Computed values

Formula & Symmetry & System & Theory & Remark & Volume [Å³ per atom] & observed \\
\hline
GeNiZr$_2$ & #11 & - & r2SCAN+rVV10 & - & 17.8 & - \\
cubic Na$_3$Sb & - & +2.25% isotropic strain within the (001) plane & r2SCAN meta-GGA & - & 26.2 & unstrained Na3Sb (P63/mmc): volume 29.48 Å³/atom (diffraction) \\
BeTe & #136 & at p = 4 GPa & r2SCAN meta-GGA & - & 22.3 & - \\
GeLi$_2$MgTe$_4$ & #82 & -1% isotropic strain within the (001) plane & CHGNet 0.3.0 (machine-learned potential) & - & 31.0 & - \\
As$_2$CaCs$_2$Mg & #115 & - & DFT (PBEsol) & - & 32.7 & - \\
CsLiSO4 & F-43m & - & SevenNet-0 (machine-learned potential) & - & 17.7 & CsLiSO4 (Pnma): volume 16.19 Å³/atom (diffraction) \\
HfO$_3$Pb & #46 & - & DFT (PBEsol) & - & 15.0 & HfO3Pb (Pbam): volume 13.97 Å³/atom (diffraction) \\
Al$_3$La$_2$Pt & #166 & at p = 1 GPa & r2SCAN-L & doubtful: the cell isn't fully relaxed & 20.8 & - \\
NiPt$_3$W & #8 & - & PET-OMat-S (machine-learned potential) & - & 14.7 & - \\
C$_4$Nb$_2$TaW & #25 & - & rev-vdW-DF2 & - & 11.3 & - \\
CdI$_4$Na$_2$ & #65 & - & MACE-MPA-0 (machine-learned potential) & - & 38.5 & - \\
AsGaIn$_3$Sb$_3$ & #160 & - & DFT (PBEsol) & - & 31.5 & - \\